Simulation summary

[DFT-PBE] O3Rh2 (R-3c, rhombohedral), (0001) in-plane biaxial strain of +0.8%: atomic volume = 10.9 Å^3/atom
[MACE-MPA-0 (machine-learned potential)] CaO7Zn6 (Imm2, orthorhombic): atomic volume = 13.1 Å^3/atom
[DFT-PBEsol] AsGa3PSb (P3m1, trigonal): atomic volume = 23.7 Å^3/atom
[DFT-PBEsol] VCoB2 (I-4m2), at 2.5 GPa: atomic volume = 8.2 Å^3/atom
[PET-OMat-S (machine-learned potential)] Cu3PtSn4 (P2/m, monoclinic): atomic volume = 19.8 Å^3/atom
[DFT-PBEsol] Co5Ir (C2/m, monoclinic), +0.5% strain applied along the [100] axis: atomic volume = 11.1 Å^3/atom
[SevenNet-l3i5 (machine-learned potential)] Sr2ZrTiO6 (P4/mmm): atomic volume = 13.5 Å^3/atom
[DFT-PBEsol] AuInSn2 (P-3m1, trigonal): atomic volume = 25.6 Å^3/atom
[PBE+U] FeOs2VO8 (Cmcm): atomic volume = 10.9 Å^3/atom
[optB88-vdW] 1T-Se2Ti, under an applied pressure of 1.5 GPa: atomic volume = 21.7 Å^3/atom; vs lab value: Se2Ti (P-3m1) at ambient pressure: volume = 21.80 Å³/atom (diffraction)
[DFT-PBEsol] O6ScTi2Y (R32, rhombohedral), under an applied pressure of 4.5 GPa: atomic volume = 10.7 Å^3/atom
[EAM (force field)] Ta3Ti (R-3m, rhombohedral): atomic volume = 17.9 Å^3/atom
[PET-OMat-S (machine-learned potential)] EuIn2Si2 (P4mm, tetragonal), +1.2% strain applied along the [001] axis: atomic volume = 29.4 Å^3/atom
[DFT-PBEsol] C2VZr (P4/mmm, tetragonal), (001) in-plane biaxial strain of -1.5%: atomic volume = 10.6 Å^3/atom
[DFT-PBE] O5V2 (I4/mmm, tetragonal), under an applied pressure of 8 GPa: atomic volume = 14.6 Å^3/atom; vs lab value: O5V2 (Pmmn) at ambient pressure: volume = 12.65 Å³/atom (diffraction)
[DFT-r2SCAN] Ge3NiRu5Si3 (Imm2, orthorhombic), +0.8% strain applied along the [010] axis: atomic volume = 12.9 Å^3/atom
[SevenNet-0 (machine-learned potential)] AuCuI2 (R3m, rhombohedral), under an applied pressure of 1.5 GPa: atomic volume = 29.9 Å^3/atom
[rev-vdW-DF2] α-BrSe, under an applied pressure of 6 GPa: atomic volume = 23.3 Å^3/atom; vs lab value: BrSe (Aea2) at ambient pressure: volume = 31.48 Å³/atom (diffraction)
[optB88-vdW] Mn2STe (Cm): atomic volume = 23.6 Å^3/atom
[SevenNet-0+D3(BJ) (machine-learned potential)] CaO6SrZr2 (Amm2, orthorhombic): atomic volume = 14.5 Å^3/atom
[GFN1-xTB (tight binding)] Co3Ni2Si10 (C2/m, monoclinic): atomic volume = 14.1 Å^3/atom
[DFT-PBE] B4CoY (Pbam, orthorhombic): atomic volume = 9.5 Å^3/atom
[PW91] TaW5 (P2/m): atomic volume = 16.5 Å^3/atom
[DFT-PBEsol] Pt2NiCuAl5 (P3m1): atomic volume = 16.2 Å^3/atom